compound  space group  case  theory  remark  result  experiment
DyMgNi4  F-43m, no. 216  -  r2SCAN  -  formation energy from the elements -0.36 eV atom⁻¹  -
Ta4WAs5  I41, no. 80  -  r2SCAN+rVV10  -  magnetic moment 0.00 Bohr magnetons per atom  -
GeSb4Se4  P-3m1  -  r2SCAN+rVV10  -  formation energy from the elements -0.18 eV atom⁻¹  -
CdInGaSnP4  P222  -  HSE06  -  theoretical Eg 1.11 eV  -
PtTe  R-3m, no. 166  (0001) face  r2SCAN  -  WF 4.73 eV  -
Cs2Si2Te5  P213, no. 198  (110) face  r2SCAN+rVV10  -  surface energy 0.19 J m-2  -
Pb4MgSeS4  I4/m, no. 87  -  r2SCAN  -  magnetic moment 0.00 Bohr magnetons per atom  -
K3Li2AlGe2S8  P1  -  r2SCAN  -  elastic shear modulus 6 GPa; modulus of elasticity 16 GPa  -
MgAl4Te7  P21  (101) surface  r2SCAN  perhaps lowered by a distortion  surface energy 0.26 J m-2  -
USiO4  I41/amd, no. 141  -  r2SCAN+U  -  density 7.14 g/cc; ΔE vs. competing phases -12 meV/atom  density 7.155 g/cm³ (coffinite (zircon type), 298 K, X-ray diffraction)
AgZn2AlSe4  I-42m  (110) surface  r2SCAN  -  surface energy 0.42 J m-2  -
Ba6Ga2O  P21/c, no. 14  -  r2SCAN  -  formation energy from the elements -0.83 eV atom⁻¹  -
Te2Se  P2/c, no. 13  (010) face  r2SCAN  -  surface energy 0.07 J m-2  -
LiCuPo  F-43m  (110) surface  r2SCAN  -  surface energy 0.45 J m-2  -
Lu2PtB3C3Bi  R3, no. 146  -  r2SCAN  -  density 9.02 g/cc; ΔE vs. competing phases 115 meV/atom; cohesive energy Ec 6.30 eV atom⁻¹  -
perovskite CaFeO3  Pnma, no. 62  -  r2SCAN, harmonic  -  lowest zone-centre optical mode frequency calculated with r2SCAN (negative if imaginary) 129 cm^-1; highest Γ-point phonon frequency without LO-TO splitting (r2SCAN) 566 cm^-1; lowest cell-doubling phonon frequency (r2SCAN, negative if imaginary) 93 cm^-1; most negative vibrational frequency with the r2SCAN meta-GGA (0 if all frequencies are real) 0 cm^-1; maximum phonon frequency (r2SCAN) 622 cm^-1; average phonon frequency ⟨ω⟩ calculated with r2SCAN 321 cm^-1  -
CuWTe2Cl  P3m1, no. 156  -  HSE06+D3  -  formation energy from the elements -0.31 eV atom⁻¹  -
Cu2ZnI4  I-42m  -  DD-r2SCANH with spin-orbit coupling  -  theoretical Eg 3.44 eV  Cu2ZnI4 (I-42m): band gap 3.1 eV (film, optical absorption)
Lu2ZnS4  Fd-3m, no. 227  -  G0W0@r2SCAN, before the exciton  -  theoretical G₀W₀ quasiparticle gap (excitonic effects neglected) 2.15 eV  -
wurtzite GeSi  P63mc  -  HSE06 with spin-orbit coupling  -  theoretical Eg 0.89 eV  Si0.5Ge0.5 (alloy, amorphous): optical gap 1.45 eV (film, hydrogenated a-Si,Ge:H, about 50 at.% Ge, glow discharge, Tauc plot)
Ag3AuIn2Ga2Te8  P-4  temperature: 900, bands: hse06, doping: 19  Boltzmann transport in two models of scattering (r2SCAN's bands fitted to HSE06's, with spin-orbit coupling)  -  two-signed Seebeck coefficient S (T = 900 K) -269 uV/K  -
MgHf5TiNbCo7Sb8  R3m, no. 160  -  r2SCAN  -  density 9.46 g/cc; cohesive energy Ec 4.87 eV atom⁻¹; D(EF) 0.075 per eV per atom  -
Ba2Si3O6(TeO3)2  P213  (110) surface  r2SCAN  perhaps lowered by a distortion  surface energy 0.76 J m-2  -
AuScS2  R-3m, no. 166  temperature: 600, bands: hse06, carriers: holes, doping: 19  phonons at Γ and the response to a field (r2SCAN)  -  static dielectric constant used in AMSET 12.1; effective polar-optical-phonon (POP) energy 41 meV  -